compound  symmetry  system  method  remark  result  experiment
zinc-blende ZnSe  F-43m  (110) surface, 4.0 Å film  GGA-PBEsol  -  electron affinity 3.36 eV  electron affinity = 4.12 eV ((110) face, photoemission ionisation energy minus band gap)
rhombohedral GeSb2STe3  R3m, no. 160  As-for-Sb substitution (next to 6 Te), 1-in-8 replacement  rev-vdW-DF2  -  unit cell dimension a 4.171 Å; unit-cell parameter c 39.73 Å; average of the 6 shortest interatomic distances from the doping site 3.038 Å; change in average atomic volume -1.206 %  -
cubic magnesia (0 0 1) surface  Fm-3m, no. 225  4.2 Å thick film  HSEsol  -  electron affinity 1.71 eV  MgO (Fm-3m): electron affinity = 1 eV
orthorhombic Fe2PtNi (1 1 0) surface  Pmmm, no. 47  4.2 Å thick film  GGA-PBEsol  -  mean distance to the closest neighbouring atom 2.444 Å  -
monoclinic GeSi2O6  C2, no. 5  neutral Si-site vacancy, relative to the pure elements, supercell of 36 atoms  PET-OMat-S (machine-learned potential)  -  formation energy 15.42 eV  -
Al4AsP3  P-43m  -  r²SCAN  -  atomic volume 21.0 Å³ per atom  -
tetragonal tin(IV) sulfide  I41/amd, no. 141  Bi-for-Sn substitution, 1-in-8 replacement  GGA-PBEsol  -  calculated largest spacing between adjacent energy levels near the Fermi level 0.401 eV; calculated energy separation between the highest filled and lowest empty states 0.000 eV  undoped SnS2 (P-3m1): band gap = 2.28 eV (single crystal, XPS and inverse photoemission)
Hf4S7Se  P3m1  Cl substituting for S (site 2 of 3), 1 in 21  PBE+D3(BJ)  -  calculated largest spacing between adjacent energy levels near the Fermi level 0.830 eV; calculated energy separation between the highest filled and lowest empty states 0.000 eV  -
orthorhombic HfWTi2O8  Cmm2, no. 35  neutral antisite Hf on the Ti sublattice (site 1 of 2), simulation box of 24 atoms  optB88-vdW  -  density of states within about 0.4 eV of the Fermi energy 0.395 states/eV per atom; spin polarisation near the Fermi level 31.47 %; total magnetization of the cell 1.894 μB; maximum spin magnetic moment on a single atom 0.555 μB  -
TiSnSe4  P2/m  sheet, 1 layer  PBE+D3(BJ)  -  mean distance to the closest neighbouring atom 2.598 Å; vertical distance between the top and bottom atoms 3.183 Å; unit cell dimension a 3.589 Å; b lattice parameter 6.553 Å  -
orthorhombic SnSi5 (0 1 0) surface  Imm2, no. 44  d_slab = 5.9 Å, hydrogen termination  HSE  -  calculated smallest valence-to-conduction band gap at the same k-point 1.774 eV  -
hexagonal Li2SrHfGe2  P-62m, no. 189  neutral antisite Ge on the Li sublattice, relative to the pure elements, supercell of 36 atoms  GGA-PBE  doubtful  formation energy 0.63 eV  -
α-PbO2  Pbcn  neutral H interstitial, 24-atom cell  GGA-PBE  -  calculated energy separation between the highest filled and lowest empty states 0.000 eV  -
trigonal ordered Hg0.5Cd0.5S0.5Te0.5  P3m1, no. 156  -  GGA-PBEsol  -  atomic volume 29.4 Å³ per atom  -
CaMg2Bi2  -  (11-20) slab, thickness ≈ 10 Å, N substituted for the outermost Bi  revTPSS  -  electron affinity 2.50 eV  -
monoclinic ordered Sb2Se0.5Te2.5 (0 1 0) surface  C2/m, no. 12  8.5 Å thick film  MS2  -  ionization potential 4.86 eV  -